Simulation summary

Compound & Space group & System & Functional & Calculated band gap [eV] & observed \\
\hline
AlNbO$_4$(100) surface & P2$_1$ & 14.6 Å film & DFT (PBEsol) & 2.57 & - \\
BN & P$\bar{6}$m2 & free-standing 2D crystal, 4 layers & r2SCAN meta-GGA & 4.90 & BN (P-6m2): optical gap = 5.83 eV (film, 1 layer, UV-vis absorption) \\
rhombohedral Sc$_{2}$BiTiO$_{6}$ & R3 & - & HSE06 hybrid DFT & 0.96 & - \\
ThCr2Si2-type SrCo$_2$P$_2$(101) surface & I4/mmm & 3.5 Å film & WC & 0.00 & - \\
CrP & - & (100)-oriented slab, about 8 Å thick, with Sb for the outermost P & DFT (PBE) & 0.00 & - \\
Ti$_2$S$_3$Se & Cm & free-standing 2D crystal, 1 layer & PBE+D3(BJ) & 0.40 & - \\
CdO & Fm-3m & (001) surface, 21.2 Å film & DFT (PBE) & 0.00 & bulk CdO (Fm-3m): optical gap = 2.1 eV (mostly optical values, may exceed electronic gap) \\
WMoS4 & Cm & sheet, 2 layers & HSE06@PBE & 1.86 & WMoS4 (alloy, P63/mmc): band gap = 2.2 eV (1 layer, 300 K, scanning tunnelling spectroscopy) \\
BaPbTiSnO$_6$ & Imm2 & - & vdW-DF & 2.37 & - \\
MgZnO$_2$(11$\bar{2}$0) surface & P3m1 & 6.5 Å film & HSE06@PBE & 4.00 & Mg0.5Zn0.5O (alloy): band gap = 4.5 eV (film) \\
TiSi$_3$C$_4$ & P3m1 & - & HSE06 hybrid DFT & 1.79 & - \\
AgCuS$_2$(010) surface & P2$_1$/c & 4.8 Å film & PBE+D3(BJ) & 0.00 & - \\